DFT (PBEsol) gives TiTaO4 [Pmn21] a total magnetic moment per atom of 0.06 μB per atom.
PBE0 gives In substituting for Zn (next to 4 S) in CdZnSSe [P3m1] (12.5% In) a calculated largest spacing between adjacent energy levels near the Fermi level of 1.050 eV and a calculated occupied-unoccupied gap of 0.000 eV. Experimentally, Cd0.5Zn0.5S0.5Se0.5 (wurtzite, P63mc) has a band gap of 2.43 eV (film, 300 K, optical transmission).
HSE06@PBE predicts that the (11-20) surface of cadmium zinc telluride CdZnTe₂ [#156] (film 4.5 angstroms in thickness) has an electron affinity (EA) of 3.01 eV.
DFT (PBE) predicts that the (001) surface of W2MoSi6 [Immm] (9.7 Å film) has a workfunction of 4.89 eV.
DFT (PBE) gives GaInSeTe [#5] a shortest interatomic distance of 2.483 Å.
PET-MAD-S 1.6 (machine-learned potential) predicts that In2GaPAs2 [Cm] has an elastic Debye temperature θD of 279.4 K.
DFT (PBEsol) predicts that a (111) surface slab of Ca-Cd compound CaCd₃ (roughly 13 angstroms thick) has a calculated energy band gap of 0.00 eV.
DFT (PBE) predicts that monoclinic gallium oxide has a calculated largest spacing between adjacent energy levels near the Fermi level of 2.010 eV and a calculated occupied-unoccupied gap of 2.010 eV. Experimentally, Ga2O3 (C2/m) has a band gap of 4.6 eV (beta, monoclinic, powder, 300 K, diffuse reflectance).
PBE+D3(BJ) gives Cl substituting for Se in 1T-SnSe2 [P-3m1] (1 in 18) (remark: doubtful) a substitution energy of -0.96 eV.
DFT (PBEsol) predicts that Ga at the Al position (next to 9 Al and 2 Ru) in Ru-Cu-Al compound RuCuAl₁₂ [#38] (1/48 substitution) has a mean density of states in a window of roughly ±0.4 eV centred on EF of 0.418 states/eV per atom.
PBE0@PBE gives a 2D slab of tungsten molybdenum oxide WMoO₆ [#6] (2L) (remark: doubtful) an electron affinity (EA) of 6.24 eV.
HSE06 hybrid DFT gives the (010) surface of InGaAl2Sb4 [Cm] (4.4 Å film) an electron affinity (EA) of 3.57 eV.
SevenNet-0 (machine-learned potential) predicts that the magnesium cadmium oxide MgCdO₂ [#156] has an average volume per atom of 14.6 Å3/atom.
DFT (PBEsol) gives the (10-10) surface of ZrN (zirconium nitride) [#194] (film 8.2 angstroms in thickness) a workfunction of 3.44 eV. Experiment gives ZrN (Fm-3m) a work function of 3.9 eV.
DFT (PBE) predicts that Ga at the Si position (next to 2 Si and 2 Sn) in Si₂GeSn [#25] (-2.4% (001) epitaxial strain ({001} in tetragonal indexing), dopant fraction 1/16) (remark: doubtful) has a substitution energy of -0.02 eV.
PBE+D3(BJ) predicts that LaSbTe [#129] (remark: doubtful) has a mean density of states in a window of roughly ±0.4 eV centred on EF of 0.210 states/eV per atom.